PET-OMAD-S (machine-learned potential) predicts that PtRu2 (P-3m1, trigonal) has a volume of 14 Å3/atom.
PET-OMat-S (machine-learned potential) gives LiKTe (P4/nmm, tetragonal) (1 GPa) a volume of 29 Å3/atom. In the lab, LiKTe (P4/nmm) at ambient pressure shows a volume of 30.12 Å³/atom (diffraction).
RPBE predicts that BN (F-43m) has a volume of 6 Å3/atom. Experimentally, it has a volume of 5.91 Å³/atom (diffraction).
PET-OMAD-S (machine-learned potential) gives YPt5 (P6/mmm) a volume of 18 Å3/atom.
PBE predicts that BaRh2 (Fd-3m) has a volume of 21 Å3/atom.
PBEsol gives rock salt niobium(IV) carbide (under uniaxial strain of +1.5% in the [001] direction) a volume of 11 Å3/atom. As measured, unstrained NbC (Fm-3m) has a volume of 11.16 Å³/atom (diffraction).
PBE gives Ni2CaSi2 (I4/mmm, tetragonal) a volume of 15 Å3/atom.
r2SCAN predicts that Ga2InPAs2 (I-4m2, tetragonal) has a volume of 24 Å3/atom.
PBEsol predicts that disodium oxide (Fm-3m, cubic) (5 GPa) has a volume of 13 Å3/atom. When Na2O (Fm-3m) at ambient pressure is measured, the volume is 14.25 Å³/atom (diffraction).
PBEsol predicts that beryllium (P6_3/mmc, hexagonal) has a volume of 8 Å3/atom. Experimentally, Be (P63/mmc) has a volume of 8.11 Å³/atom (diffraction).
PBEsol gives alpha-potassium hydrogen fluoride a volume of 13 Å3/atom. When KHF2 (I4/mcm) is measured, the volume is 13.68 Å³/atom (diffraction).
PBEsol predicts that AgCu2Ge (Fm-3m) has a volume of 14 Å3/atom.